Calculated properties

[a calculation of effective masses (r²SCAN on HSE06's structure, without spin-orbit coupling)] zinc-blende cuprous chloride (space group F-43m, no. 216): effective hole mass mh* along the direction of smallest mass = 1.92 m0, effective hole mass mh* along the direction of largest mass = 1.92 m0, energy separation to the next band at the valence band maximum = 0.00 eV, minimum energy separation to the next conduction band for states near the CBM = 5.00 eV, minimum VB1–VB2 splitting over states near the VBM = 0.00 eV, larger of mean me* and mean mh* at the r²SCAN level = 1.92 m0 [lab value: hole mass 2 m_e (experimental value from a literature table)]